DFT-PBEsol run on Sn6SiC5 (Cm) finished: cell volume per atom = 18 Å3/atom
SevenNet-l3i5+D3(BJ) (machine-learned potential) run on TiZrBa2O6 (Fm-3m), +0.8% equibiaxial strain in (110) finished: cell volume per atom = 14 Å3/atom
DFT-PBE run on V4BiAgO12 (P-1) finished: cell volume per atom = 16 Å3/atom
DFT-PBE run on NbSi3C2Ge2 (P3m1) finished: cell volume per atom = 15 Å3/atom
DFT (LDA) run on Ta2O5 (Cmmm), uniaxial strain ∥ [001]: +4.5% finished: cell volume per atom = 14 Å3/atom; vs observed: unstrained Ta2O5 (Pmmm): volume = 12.73 Å³/atom (diffraction)
rigid-ion Morse (force field) run on MgO (Fm-3m), -2.4% equibiaxial strain in (001) finished: cell volume per atom = 9 Å3/atom; vs observed: unstrained MgO (Fm-3m): volume = 9.34 Å³/atom (diffraction)
rev-vdW-DF2 run on Ge8SSe7 (Pm), +1.2% equibiaxial strain in (001) finished: cell volume per atom = 24 Å3/atom
DFT-PBEsol run on LiH (Fm-3m), -1% equibiaxial strain in (001) finished: cell volume per atom = 8 Å3/atom; vs observed: unstrained LiH (Fm-3m): volume = 8.16 Å³/atom (diffraction)
WC run on HgCdS2 (R3m), uniaxial strain ∥ [11-20]: +0.5% finished: cell volume per atom = 25 Å3/atom
DFT-PBE run on AlTaO4 (P-4m2) finished: cell volume per atom = 10 Å3/atom; vs observed: AlTaO4 (C2/m): volume = 11.73 Å³/atom (diffraction)
DFT-PBEsol run on GaAlIn2O6 (R3), external pressure of 12 GPa finished: cell volume per atom = 10 Å3/atom
DFT-PBE run on AlInO3 (I4/mcm) finished: cell volume per atom = 10 Å3/atom
DFT-PBEsol run on TiMoSeS (P3m1), -1.5% uniaxial strain along [11-20] finished: cell volume per atom = 15 Å3/atom
PET-OMat-S (machine-learned potential) run on W3HfSi3Ge (Pm) finished: cell volume per atom = 15 Å3/atom
PET-OMAD-S+D3(BJ) (machine-learned potential) run on TiSi2O6 (C222) finished: cell volume per atom = 16 Å3/atom
MACE-MPA-0 (machine-learned potential) run on shandite-type Pb2Rh3Se2 finished: cell volume per atom = 21 Å3/atom
DFT-PBEsol run on SnSe2O6 (Pa-3), uniaxial strain ∥ [001]: -1.5% finished: cell volume per atom = 15 Å3/atom
PET-MAD-S 1.6 (machine-learned potential) run on Ge7SeTe6 (R3), -2.4% equibiaxial strain in (0001) finished: cell volume per atom = 27 Å3/atom
DFT-PBE run on BaSrHfTiO6 (P4/nmm), -1.5% biaxial strain in the (001) plane finished: cell volume per atom = 13 Å3/atom
MACE-MPA-0 (machine-learned potential) run on Ca2AuScO4 (P4/mmm) finished: cell volume per atom = 14 Å3/atom
DFT-PBE run on CuLiF2 (P4/mmm) finished: cell volume per atom = 11 Å3/atom
SevenNet-0 (machine-learned potential) run on In3AsSb2 (I4/mmm) finished: cell volume per atom = 27 Å3/atom
SevenNet-l3i5+D3(BJ) (machine-learned potential) run on AlScO3 (Cm), +1% equibiaxial strain in (100) finished: cell volume per atom = 11 Å3/atom; vs observed: unstrained AlScO3 (Pnma): volume = 9.30 Å³/atom (diffraction)
DFT-PBEsol run on TaYO4 (P-4m2), external pressure of 12 GPa finished: cell volume per atom = 11 Å3/atom; vs observed: TaYO4 (P2/c) at ambient pressure: volume = 12.21 Å³/atom (diffraction)
PET-OMAD-S (machine-learned potential) run on rhombohedral Sb, external pressure of 1 GPa finished: cell volume per atom = 29 Å3/atom; vs observed: Sb (R-3m) at ambient pressure: volume = 29.99 Å³/atom (78 K, diffraction)
PET-OMat-S+D3(BJ) (machine-learned potential) run on Ga2SeS (R3m) finished: cell volume per atom = 23 Å3/atom
DFT-PBE run on Si11C (Pm), +1% biaxial strain in the (001) plane finished: cell volume per atom = 19 Å3/atom
PET-OMat-S (machine-learned potential) run on CuSiP2 (I-42d), +1.2% biaxial strain in the (001) plane finished: cell volume per atom = 18 Å3/atom
MACE-MPA-0 (machine-learned potential) run on CdMgSn2O6 (R3), +2.4% biaxial strain in the (11-20) plane finished: cell volume per atom = 13 Å3/atom
DFT-PBEsol run on CoIrSi2 (P2_1), uniaxial strain ∥ [001]: +2.4% finished: cell volume per atom = 12 Å3/atom
DFT-PBEsol run on MnMoWB2 (Cmmm), -2.25% equibiaxial strain in (001) finished: cell volume per atom = 10 Å3/atom
DFT-PBEsol run on Sn2NiLi (P-3m1) finished: cell volume per atom = 20 Å3/atom